OsSi₂P₄ in Cmc2₁ by hybrid DFT (HSE06) → computed direct band gap 1.26 eV
Cs2SrPbI6 in P4/mmm by HSEsol → computed direct band gap 2.34 eV, D_calc 4.37 g/cm3
InAlSi₂O₆ in P2₁ by DFT (r2SCAN) → computed direct band gap 1.26 eV
cadmium(II) telluride by hybrid DFT (HSE06) → computed direct band gap 1.57 eV; vs expt.: band gap = 1.5 eV (zinc blende)
iron(III) oxychloride in Pmm2 by r2SCAN+U → computed direct band gap 2.50 eV
beta-nickelous hydroxide by hybrid DFT (HSE06) → computed direct band gap 4.55 eV, D_calc 3.86 g/cm3; vs expt.: band gap = 3.5 eV (powder, UV-Vis diffuse reflectance edge), density = 3850 kg/m³ (β)
MgBeTe2 in I-42d by hybrid DFT (HSE06) → computed direct band gap 2.86 eV
SrHg₂ZnO₄ in I4/mcm by hybrid DFT (HSE06) → computed direct band gap 3.44 eV
KHgAu(CN)₃ in C2/m by DFT-PBEsol → computed direct band gap 1.93 eV
MnCrTe₂Br in Pnma by r2SCAN+rVV10 → computed direct band gap 0.47 eV
La₂SeI₄ in C2/m by hybrid DFT (HSE06) → computed direct band gap 2.14 eV
NaSrP in P-62m by hybrid DFT (HSE06) → computed direct band gap 2.01 eV
CsLa₂I₅ in I4/mcm by hybrid DFT (HSE06) → computed direct band gap 0.83 eV
ilmenite silver metaantimonate in R-3 by hybrid DFT (HSE06) → computed direct band gap 1.85 eV, computed band-gap energy (incl. SOC) 1.79 eV; vs expt.: optical gap = 2.5 eV (at room temperature, by spectroscopic ellipsometry, on a pressed pellet); AgSbO3 (Fd-3m): optical gap = 2.3 eV (at room temperature, by spectroscopic ellipsometry, on a polished pressed pellet)
La₂PdH₃O₂ in C2/m by hybrid DFT (HSE06) → computed direct band gap 0.66 eV
PdI₂Br in Cc by hybrid DFT (HSE06) → computed direct band gap 0.85 eV
Rb₄Cu₂Fe₄O₉ in C2 by DFT (r2SCAN) → computed direct band gap 2.26 eV
Ba₂CoRhN₂ in P-3m1 by hybrid DFT (HSE06) → computed direct band gap 1.54 eV
K₂CuP in Cmcm by HSEsol → computed direct band gap 1.95 eV, D_calc 2.81 g/cm3, energy above the lowest-energy combination of other phases -27 meV atom⁻¹
YBS₃ in P2₁ by r2SCANh → computed direct band gap 3.15 eV, D_calc 2.84 g/cm3
KSi₃AsS₅ in P1 by DFT (r2SCAN) → computed direct band gap 2.29 eV
Pb₂O(OH)I in C2/m by hybrid DFT (HSE06) → computed direct band gap 2.89 eV
Ag2CuMnO4 in P2/m by DFT-PBE → computed direct band gap 0.11 eV
BiSb3Te6 in R3m by hybrid DFT (HSE06) → computed direct band gap 0.54 eV; vs expt.: BiSb3Te6 (alloy, R-3m): band gap = 0.17 eV (FTIR absorption edge)